Li2O (space group Fm-3m) (+3.6% biaxial strain in the (110) plane, other dimensions held) was studied in WC, where its lowest optical phonon at the zone centre (negative if imaginary) equals 354.4 cm⁻¹. D03 TaW$_3$ was studied in PET-OMat-S (machine-learned potential), where its lowest optical phonon at the zone centre (negative if imaginary) equals 168.7 cm⁻¹. Within PET-OMat-S (machine-learned potential), FeCo2Mn (space group Pmmm) is found to have a lowest optical phonon at the zone centre (negative if imaginary) of 166.2 cm⁻¹. Experimentally, unstrained BeTe (F-43m) has an electronic permittivity of 6.9. wurtzite beryllium telluride (space group P6$_3$mc) (ε_[11$\bar{2}$0] = -0.75%, uniaxial) was studied in PBEsol, where its lowest optical phonon at the zone centre (negative if imaginary) equals 65.30 cm⁻¹ and its mean electronic relative permittivity equals 7.506. Pb5SSe4 (space group I4/mmm) was studied in MACE-MPA-0 (machine-learned potential), where its lowest optical phonon at the zone centre (negative if imaginary) equals -51.23 cm⁻¹. Within MACE-MPA-0 (machine-learned potential), trigonal Mg$_3$Cd$_5$S$_7$Se (space group P3m1) is found to have a lowest optical phonon at the zone centre (negative if imaginary) of 20.14 cm⁻¹. Within PBE+D3(BJ), Na2Cd3Te4 (space group P-43m) is found to have a lowest optical phonon at the zone centre (negative if imaginary) of 25.56 cm⁻¹. hexagonal NaZnCO$_3$F (space group P$\bar{6}$m2) was studied in LDA, where its lowest optical phonon at the zone centre (negative if imaginary) equals -315.9 cm⁻¹, its mean electronic relative permittivity equals 2.817, its long-wavelength refractive index (mean over directions) equals 1.678 and its birefringence (extraordinary less ordinary index) equals -0.190.